Simulation summary

We ran WC on the (11-20) surface of CdSnP2 (space group P3m1) (8.3 Å film) (remark: doubtful: it includes the strain energy of another functional's geometry) and found that its surface energy per unit area is 0.5 J m-2.

We ran PBE0@PBE on a thin (11-20)-oriented layer of SrPbCl4 (~8 Å slab cut parallel to {110} of the cubic parent structure, with Ca occupying the outermost Pb sites) and found that its CBM depth below vacuum is 1.4 eV.

When zinc-blende TaC is calculated with r2SCAN+SOC (remark: doubtful: it includes the strain energy of another functional's geometry), the formation enthalpy is -0.2 eV per atom. Experiment gives TaC (Fm-3m) a formation enthalpy of -143.09 kJ/mol (298 K).

We ran DFT-PBEsol on the (11-20) face of rhombohedral ordered In0.2Ga0.8Sb (space group R3m) (8.8 Å thick layer) and found that its CBM depth below vacuum is 4.0 eV.

We ran DFT (LDA) on the (010) face of orthorhombic ordered Hf0.5Ti0.5Si (space group Pmc21) (5.1 Å thick layer) (remark: doubtful: it includes the strain energy of another functional's geometry) and found that its surface energy per unit area is 2.8 J m-2.

When fluorite-type NiSi2 is calculated with DFT-PBE, the DOS within ~0.2 eV of EF is 0.293 states/eV per atom and the mean carrier speed at the Fermi energy is 6.760 10⁵ m/s.

We ran DFT-PBE on the (11-20) face of rhombohedral ordered In0.5Ga0.5As0.5Sb0.5 (space group R3m) (8.6 Å thick layer) and found that its ionization potential is 4.7 eV.

When a neutral Ba interstitial in BaTiSi3O9 (space group P-6c2) (28-atom cell, from the pure elements) is calculated with DFT-PBEsol (remark: doubtful), the E_form is 0.5 eV.

When a 2D sheet of rhombohedral ordered GaTe0.5Se0.5 (space group R3m) (N = 2 layers) is calculated with PET-MAD-S 1.6+D3(BJ) (machine-learned potential), the cleaving energy is 0.3 J m-2.

We ran DFT-PBEsol on the (110) face of tetragonal ordered YSc0.5In0.5N2 (space group P4mm) (4.7 Å thick layer) and found that its ionization potential is 3.4 eV.

We ran DFT-PBE on the (100) surface of α-cristobalite SiO2 (space group P41212) (4.9 Å film) and found that its calculated min. direct gap is 5.651 eV. When bulk SiO2 (P42/mnm) is measured, the optical gap is 8.75 eV (single crystal, 290 K, optical absorption threshold).

We ran DFT-r2SCAN on aluminum on the silicon site (Al_Si) (site 8 of 8) in monoclinic Hf4ZrTi2IrSi8 (space group Pm) (on 1 of 16 sublattice sites) and found that its unit-cell parameter a is 6.622 Å, its b is 3.790 Å, its unit cell dimension c is 10.27 Å, its average distance from the impurity site to the 9 nearest atoms is 2.675 Å and its relative change in volume per atom is 0.548 %.

When the (10-10) surface of LiTlGe (space group P63mc) (15.6 Å film) is calculated with DFT-PBEsol, the work function φ is 4.1 eV.

When the (11-20) face of rhombohedral MgSnSb2 (space group R3m) (4.6 Å thick layer) is calculated with DFT-PBEsol, the calculated band-gap energy is 0.8 eV.

We ran DFT-HSE06 on the (001) face of tetragonal LiScO2 (space group P41212) (8.2 Å thick layer) and found that its calculated band-gap energy is 4.6 eV.

When the (11-20) face of hexagonal ordered Zr0.5Ti0.5Ge (space group P-6m2) (4.0 Å thick layer) is calculated with DFT (LDA) (remark: doubtful: it includes the strain energy of another functional's geometry), the surface energy per unit area is 2.0 J m-2.

When a neutral lithium vacancy defect (v_Li) in alpha-LiAlO2 (-0.75% biaxial strain in the (0001) plane (cubic {111}), 28-atom supercell, referenced to the pure elements) is calculated with DFT-PBEsol, the E_form is 5.0 eV.

We ran HSE06@PBE on a 2D sheet of rhombohedral InB2N3 (space group R-3c) (N = 2 layers) and found that its calculated band-gap energy is 3.6 eV.

When NaSbSe2 (space group Fd-3m) is calculated with MACE-MPA-0 (machine-learned potential), the formation enthalpy is -0.6 eV per atom.

When tetragonal LiGaTe2 (space group P-4m2) is calculated with optB88-vdW, the calculated band-gap energy is 0.6 eV. When LiGaTe2 (chalcopyrite, I-42d) is measured, the band gap is 2.31 eV.

We ran EAM (force field) on Fe2Co3PtNi2 (space group Fmm2) and found that its shear modulus (VRH average) is 52.37 GPa, its E_VRH is 143.7 GPa, its ω_max(Γ) of the simulation cell is 313.4 cm-1 and its ΔH_mix relative to FePt2Ni (Pmm2) and FeCo2Ni (Pmm2) is -32.99 meV atom⁻¹.

We ran DFT-PBE on tetragonal ordered Sn0.5Si0.5C (space group P-4m2) and found that its ω_max(Γ) of the simulation cell is 700.7 cm-1 and its ΔH_mix relative to SiC (F-43m) and SnC (F-43m) is 105.3 meV atom⁻¹.

We ran PET-MAD-S 1.6+D3(BJ) (machine-learned potential) on tetragonal Cs2TiBrCl5 (space group I4mm) and found that its shear modulus (VRH average) is 7.74 GPa, its E_VRH is 19.80 GPa, its elastic tensor component C11 is 26.66 GPa, its elastic tensor component C12 is 5.99 GPa, its elastic tensor component C13 is 11.87 GPa and its elastic tensor component C33 is 21.24 GPa.

We ran DFT-PBEsol on the (110) surface of Se (space group Pbam) (7.2 Å film) (remark: doubtful: differences from other cells or methods may come from unequal k-meshes, smearings or other settings) and found that its mean nearest-neighbor separation is 2.385 Å, its film thickness (nucleus to nucleus) is 5.755 Å and its shortest interatomic distance d_min is 2.376 Å.

We ran PBE+D3(BJ) on a neutral As vacancy in Ca2Mg4AsN3 (space group Cm) (50-atom cell) (remark: doubtful: the moment doesn't fit the electron count, so bands are partly filled on this k-mesh) and found that its net spin magnetic moment per cell is 0.893 μ_B and its largest on-site spin moment is 0.034 μ_B.

When a thin (110)-oriented layer of InAs (ca. 9 Å thick, outermost arsenic exchanged for phosphorus) is calculated with HSE06@PBE, the CBM depth below vacuum is 4.0 eV.

When the (11-20) face of rhombohedral MgPbSSe (space group R3m) (4.0 Å thick layer) is calculated with PET-OMat-S (machine-learned potential), the surface energy per unit area is 0.2 J m-2.

We ran HSEsol on the (10-10) face of wurtzite CdSe (space group P63mc) (7.4 Å thick layer) and found that its ionization potential is 6.2 eV. When CdSe (wurtzite, P63mc) is measured, the ionisation energy is 6.5 eV.

When the (100) surface of IrO2 (space group P42/mnm) (6.7 Å film) is calculated with DFT-PBEsol, the mean nearest-neighbor separation is 1.941 Å, the film thickness (nucleus to nucleus) is 6.473 Å and the shortest interatomic distance d_min is 1.937 Å.

We ran DFT-PBE on the (11-20) face of trigonal Sn2GeSTe2 (space group P3m1) (6.3 Å thick layer) and found that its ionization potential is 4.4 eV.

We ran HSE06@PBE on the (11-20) face of hexagonal Ca3S2Se (space group P-6m2) (8.0 Å thick layer) and found that its calculated min. direct gap is 3.201 eV.

When PdPtS2 (space group P2/m) is calculated with DFT-PBE, the shortest interatomic distance d_min is 2.325 Å.